Computed values

optB88-vdW gives half-Heusler MnPtSn (F-43m) a net magnetization of 1.21 Bohr magnetons per atom. When MnPtSn (F-43m) is measured, the saturation moment per atom is 1.17 μB (C1b). DFT-r2SCAN predicts that Co2Si (Pnma) has a net magnetization of 0.51 Bohr magnetons per atom. r2SCAN0 predicts that epsilon-FeSi (P213) (remark: in its own antiferromagnetic order) has a net magnetization of 0.00 Bohr magnetons per atom. Experiment gives FeSi (phase not stated) a saturation moment per atom of 0.1 μB (5 K, disordered alloy, per Fe atom, magnetisation measurements). r2SCAN0 predicts that GdSi (gadolinium monosilicide) (Pnma) has a net magnetization of 3.88 Bohr magnetons per atom. Experimentally, it has a saturation moment per atom of 3.65 μB (single crystal, in a saturating field, 4.2 K, pulsed-field magnetization up to 40 T).